Computed values

[r2SCAN] Na₃Mg₂Hf₂O₆N (C2/m, #12): bulk modulus = 123 GPa
[r2SCAN+rVV10] In₃As₅O₁₂ (I4̄3m, #217): bulk modulus = 90 GPa
[r2SCAN+rVV10] tetragonal copper manganese arsenide (P4/nmm, #129): bulk modulus = 90 GPa
[r2SCAN+rVV10] SrBr₂Cl₄ (Cmce, #64): bulk modulus = 24 GPa
[LDA] Ti₂W₅Fe₆ (R3̄m, #166): bulk modulus = 294 GPa
[r2SCAN+U] CoSbO4 (P21/c): bulk modulus = 212 GPa
[r2SCAN] LaRh2Pt5Al4 (I4/mmm): bulk modulus = 176 GPa
[r2SCAN] MoCrP₂ (P6̄m2, #187), treated as non-magnetic: bulk modulus = 218 GPa
[r2SCAN] Y2NiBC2 (P4/nmm): bulk modulus = 147 GPa
[r2SCAN] TiMn₂ (P6₃/mmc, #194): bulk modulus = 87 GPa
[r2SCAN+U] La4Cu3FeO12 (R-3): bulk modulus = 174 GPa
[r2SCAN] ScF3 (P6322): bulk modulus = 42 GPa [lab value: ScF3 (Pm-3m): bulk modulus = 60 GPa (powder, high-pressure diffraction in silicone oil)]
[r2SCAN+rVV10] Bi2B6O9 (C2): bulk modulus = 41 GPa
[r2SCAN+U] SrCu2O3 (Cmmm): bulk modulus = 108 GPa
[r2SCAN+U+rVV10] LiBa₃RuMoO₉ (P3̄m1, #164): bulk modulus = 93 GPa
[r2SCAN] Ba₂SiTe₄ (P2₁/m, #11): bulk modulus = 23 GPa
[r2SCAN] CdTeS₃ (P2₁/c, #14): bulk modulus = 21 GPa
[r2SCAN+rVV10] magnesium carbodiimide (MgCN₂) (P6₃/mmc, #194): bulk modulus = 109 GPa
[r2SCAN] Ru3Rh (I4/mmm): bulk modulus = 323 GPa
[r2SCAN] MnTcO₃ (R3c, #161): bulk modulus = 206 GPa
[r2SCAN] Ba₂ZnAs₂ (Ibam, #72): bulk modulus = 41 GPa
[r2SCAN+U] potassium monoferrite (KFeO₂) (Pna2₁, #33): bulk modulus = 38 GPa
[r2SCAN] Ta3WMo (C2/m): bulk modulus = 236 GPa
[r2SCAN] MnFe11B24 (Pm): bulk modulus = 325 GPa